InGa7Se8 (space group P3m1), -4.5% biaxial strain in the (0001) plane, other dimensions held by PBE+D3(BJ) → theoretical smallest direct gap 1.465 eV
GaAl3N4 (space group Pm), +3.6% uniaxial strain along [100] by HSE06@PBE → theoretical smallest direct gap 4.587 eV [lab value: Al0.75Ga0.25N (alloy, wurtzite, P63mc): band gap = 5.25 eV (film, 300 K, deep-UV photoluminescence)]
GeSiO4 (space group I-4), +2.4% biaxial strain in the (110) plane by r²SCAN → theoretical smallest direct gap 5.408 eV
Sr2CaF6 (space group Immm), +2.4% biaxial strain in the (001) plane by r²SCAN0 → theoretical smallest direct gap 10.24 eV
HfZr3S8 (space group P-4m2) by B3LYP → theoretical smallest direct gap 2.083 eV
Nb2O5 (space group Cmmm) by PBE0@PBE → theoretical smallest direct gap 4.688 eV [lab value: Nb2O5 (orthorhombic, Pbam): band gap = 3.5 eV]
In6AlAs7 (space group I-4m2) by revPBE+D3(BJ) (remark: doubtful: the gap is so narrow that the bands may be crossed or inverted) → theoretical smallest direct gap 0.125 eV
InAl2BP4 (space group P3m1), +1.5% uniaxial strain along [0001], other dimensions held by HSE06@PBE → theoretical smallest direct gap 0.953 eV